First-principles data

Zn3InAlO6 in R3m | r²SCAN | mean electron mass 0.23 m_e
vanadium(V) oxide (V2O5), 2D sheet, uniaxially strained by +1.2% along a shortest lattice vector | GGA-PBE | calculated smallest direct gap 2.322 eV
Hf2SnS6, 2D sheet | HSE | calculated band gap 1.90 eV
cubic ETO, -1.2% equibiaxial strain in (110) | GGA-PBEsol | volume 11.5 Å³/atom; vs experiment: unstrained EuTiO3 (Pm-3m): volume = 11.91 Å³/atom (diffraction)
KLiTe in P4/nmm, +3% equibiaxial strain in (001) | DFT-LDA | volume 28.3 Å³/atom; vs experiment: unstrained KLiTe (P4/nmm): volume = 30.12 Å³/atom (diffraction)
MgCdZnO3 in P3m1, +1% biaxial strain in the (11-20) plane | r²SCAN | calculated smallest direct gap 1.563 eV
MnCoPd3Ni3 in P4mm, uniaxial [001] strain of -2% | GGA-PBE | density of states within about 0.2 eV of the Fermi level 1.121 states/eV per atom | spin polarisation near the Fermi level -65.52 % | largest spin moment on one atom 3.582 μB | energy relative to the unstrained cell 1.884 meV/atom | uniaxial stress, positive in tension -2.177 GPa
anatase-type zirconium dioxide | GGA-PBE | calculated smallest direct gap 4.099 eV; vs experiment: ZrO2 (monoclinic, P21/c): smallest direct gap = 5.3 eV (electron energy loss spectroscopy)
3R-tungsten disulfide | rev-vdW-DF2 | volume 18.0 Å³/atom; vs experiment: volume = 17.74 Å³/atom (diffraction)
monoclinic KO3Cl in P2_1/m | GGA-PBEsol | volume 17.2 Å³/atom; vs experiment: volume = 17.05 Å³/atom (diffraction)
PbSi2 in C2/m, -0.8% equibiaxial strain in (001) | GGA-PBE | lattice constant a 13.76 Å | lattice constant b 4.158 Å | lattice constant c 6.073 Å | density 5.553 g/cm³ | mean distance to the nearest neighbour 2.460 Å | shortest distance from Pb to its first shell of neighbours 2.675 Å
ScZnAlO4 in R3m | mBJ | calculated smallest direct gap 4.125 eV